Computed values

| Crystal | Space group | System | Theory | Calculated E_gap [eV] | experimental value |
|---|---|---|---|---|---|
| 2H delafossite AgAlO2 | - | (11-20) plane strained biaxially by +0.75% | HSE | 2.79 | unstrained AgAlO2 (Pna21): band gap 2.83 eV |
| rhombohedral Ba2LaPt3Sn3 | R32 | - | HSE | 0.00 | - |
| orthorhombic SSb2Se2 | Pnnm | - | HSE | 0.00 | SSb2Se2 (alloy, Pnma): band gap 1.25 eV (nanostructure, optical absorption) |
| orthorhombic Hf2NNb | Cmmm | - | PBEsol+DMFT | 0.00 | - |
| tetragonal Ag4AuNi | P4/mmm | - | HISS | 0.00 | - |
| cubic ordered InSb0.75As0.25 | Pm-3m | - | HSE | 0.00 | - |
| tetragonal CsNa2NbO4 | I-42m | keeping the Na2TlNbO4 lattice | r2SCAN+D3(BJ) | 4.82 | - |
| monoclinic B2NiW | Pm | - | HSE | 0.00 | - |